DFT results

HSE06 predicts that Bi substituting for Nb in palmierite-type Ba3Nb2O8 in R-3m (1 in 4) has a unit cell dimension a of 6.138 Å, a c-axis lattice parameter of 21.26 Å, a doped-site bond distance d_avg, averaged over the 4 nearest neighbours of 1.971 Å and a volumetric strain based on volume per atom of 1.660 %.
r²SCAN gives a palladium dopant on a germanium site (PdGe) (site 1 of 2) in Ge2 O8 Ti1 Zr1 in P2, no. 3 (substitution level 1/4) a unit cell dimension a of 4.635 Å, a unit cell dimension b of 5.399 Å, a c-axis lattice parameter of 4.980 Å, a doped-site bond distance d_avg, averaged over the 6 nearest neighbours of 1.994 Å and a volumetric strain based on volume per atom of 2.169 %.
r²SCAN gives a bismuth dopant on a tellurium site (BiTe) (next to 6 Pb) in Pb1 Se1 Sn1 Te1 in R-3m, no. 166 (substitution level 1/8) a unit cell dimension a of 4.421 Å, a c-axis lattice parameter of 43.51 Å, a doped-site bond distance d_avg, averaged over the 6 nearest neighbours of 3.178 Å and a volumetric strain based on volume per atom of -0.672 %.
Measurements on As1 Te1 U1 (P4/nmm) find a = 4.167, c = 8.764 Å (diffraction). Measurements on As1 Te1 U1 (UGeTe type, I4/mmm) find a density of 9.836 g/cm³ (X-ray diffraction). GGA-PBEsol predicts that As1 Te1 U1 in P4/nmm, no. 129 has a unit cell dimension a of 4.075 Å, a c-axis lattice parameter of 8.629 Å, a theoretical density of 10.21 g cm⁻³, an average distance from each atom to its closest neighbor of 2.968 Å and a shortest interatomic contact of 2.882 Å.
r2SCAN+D3(BJ) predicts that Ga4 In4 Se7 Te1 in Pm, no. 6 has a unit cell dimension a of 6.803 Å, a unit cell dimension b of 3.926 Å and a c-axis lattice parameter of 16.68 Å.
r²SCAN predicts that a cadmium dopant on a gallium site (CdGa) (site 3 of 6) in Al1 As4 Ga6 P3 in Cm, no. 8 (substitution level 1/18) has a unit cell dimension a of 6.843 Å, a unit cell dimension b of 3.952 Å, a c-axis lattice parameter of 22.74 Å, a doped-site bond distance d_avg, averaged over the 4 nearest neighbours of 2.571 Å and a volumetric strain based on volume per atom of 0.918 %.
r2SCAN+rVV10 predicts that P substituting for O in GeO in Pca21 (1 in 16) has a unit cell dimension a of 5.109 Å, a unit cell dimension b of 5.194 Å, a c-axis lattice parameter of 4.814 Å, a doped-site bond distance d_avg, averaged over the 3 nearest neighbours of 2.414 Å and a volumetric strain based on volume per atom of 1.127 %.
GGA-PBEsol predicts that a lithium dopant on a copper site (LiCu) in Cu4 Si4 Y3 in C2/m, no. 12 (substitution level 1/12) has a unit cell dimension a of 7.669 Å, a unit cell dimension b of 13.57 Å, a c-axis lattice parameter of 4.100 Å, a doped-site bond distance d_avg, averaged over the 5 nearest neighbours of 2.517 Å and a volumetric strain based on volume per atom of 0.538 %.